PBEsol+U gives NiFeSb (R3m, rhombohedral) a maximum local spin moment of 3.318 Bohr magnetons.
HSE03 gives Mn2ZnS3 (Immm, orthorhombic) (remark: not the ground state) a maximum local spin moment of 4.365 Bohr magnetons.
DFT-r2SCAN gives MgCuO3(0001) (R-3, rhombohedral) (18.2 Å film) a maximum local spin moment of 0.844 Bohr magnetons.
PW91 gives Mn2GaAl(110) (Pmmm, orthorhombic) (13.0 Å film) a maximum local spin moment of 3.120 Bohr magnetons.
DFT-PBEsol gives Sr2FeO3Cl(100) (P4/nmm, tetragonal) (9.7 Å film) (remark: not the ground state; doubtful: differences from other cells or methods may come from unequal k-meshes, smearings or other settings) a maximum local spin moment of 3.356 Bohr magnetons.
DFT (LDA) predicts that a neutral vacancy on the Zn sublattice (site 1 of 6) in Zn3S2Se (Cm, monoclinic) (36-atom cell) has a maximum local spin moment of 0.010 Bohr magnetons.
r2SCAN+rVV10 predicts that Zn2AlCr3S8 (R-3m, rhombohedral) has a maximum local spin moment of 2.757 Bohr magnetons.
DFT-HSE06 gives the (0001) surface of Fe2O3 (R-3c) (4.4 Å film) a maximum local spin moment of 3.502 Bohr magnetons.
WC gives NaFeO2(11-20) (R-3m, rhombohedral) (4.3 Å film) a maximum local spin moment of 3.111 Bohr magnetons.
DFT-PBEsol predicts that Ti2Rh5Cu2Al5 (P4mm, tetragonal) (remark: doubtful) has a maximum local spin moment of 0.113 Bohr magnetons.
revPBE predicts that a sheet of NiClI (R3m) (2 layers) has a maximum local spin moment of 1.346 Bohr magnetons.
DFT (LDA) predicts that Cs2TlFeF6 (Fm-3m, cubic) has a maximum local spin moment of 4.078 Bohr magnetons.
DFT-r2SCAN predicts that Cu2FeSnS4 (Fmm2) has a maximum local spin moment of 3.104 Bohr magnetons.
DFT-r2SCAN predicts that TiVO4(100) (P-421m, tetragonal) (6.8 Å film) has a maximum local spin moment of 1.558 Bohr magnetons.
DFT-HSE06 gives WVS4 (P-6m2, hexagonal) a maximum local spin moment of 1.004 Bohr magnetons.
HSEsol gives Nb2VSnO8 (Imm2, orthorhombic) a maximum local spin moment of 2.330 Bohr magnetons.
DFT (LDA) predicts that CrGaO3 (R3c, rhombohedral) has a maximum local spin moment of 3.025 Bohr magnetons.
PW91 predicts that CoF2 (P42/mnm, tetragonal) (under -1.6% of biaxial strain in the (001) plane) has a maximum local spin moment of 2.691 Bohr magnetons. Measurements on unstrained CoF2 (P42/mnm) find an ordered moment of 2.57 μB (for Co, at a low temperature).
DFT-PBE predicts that V substituting for Zr (next to 6 O) in Zr2O3Se (Pmm2) (1 in 8) (remark: doubtful) has a maximum local spin moment of 0.945 Bohr magnetons.
r2SCAN+D3(BJ) predicts that Sr2LaRuO6 (R-3, rhombohedral) (remark: not the ground state) has a maximum local spin moment of 1.639 Bohr magnetons.
vdW-DF-C09 predicts that a neutral Ni-on-Na antisite (site 2 of 2) in Na2NiTiO4 (P2/m) (32-atom cell) (remark: doubtful: the cell's symmetry or starting geometry may have kept it from a lower structure) has a maximum local spin moment of 1.507 Bohr magnetons.
PBE+U gives a N substitutional on O in rutile TiO2 (1 in 16) a maximum local spin moment of 0.642 Bohr magnetons.
DFT-PBEsol predicts that neutral vanadium on the Y site in wakefieldite (YVO4) (36-atom cell) (remark: doubtful) has a maximum local spin moment of 1.239 Bohr magnetons.
DFT-PBEsol predicts that CdMnZnTe3(010) (Imm2, orthorhombic) (6.6 Å film) has a maximum local spin moment of 4.176 Bohr magnetons.
rVV10 predicts that an isolated sheet of rhombohedral CrCl3 (2 layers) has a maximum local spin moment of 2.638 Bohr magnetons.
SCAN predicts that Na14Mn2O9 (P-3, trigonal) has a maximum local spin moment of 4.351 Bohr magnetons.
vdW-DF predicts that MnO (R-3m) has a maximum local spin moment of 4.359 Bohr magnetons. Measurements on it find an ordered moment of 4.7 μB (NaCl type, rhombohedrally distorted, for Mn).
DFT (LDA) predicts that Li6MnCl8 (Fm-3m) has a maximum local spin moment of 4.503 Bohr magnetons.
DFT (LDA) predicts that FeAlF5 (Immm, orthorhombic) has a maximum local spin moment of 3.613 Bohr magnetons.
DFT (LDA) gives MgNiO2 (R-3m, rhombohedral) a maximum local spin moment of 1.506 Bohr magnetons.
r2SCAN+rVV10 predicts that an isolated sheet of CrSiTe3 (R-3, rhombohedral) (3 layers) has a maximum local spin moment of 3.199 Bohr magnetons.
DFT-HSE06 gives neutral Sn on the Te site in PbSnTe2 (R-3m, rhombohedral) (28-atom cell) a maximum local spin moment of 0.000 Bohr magnetons.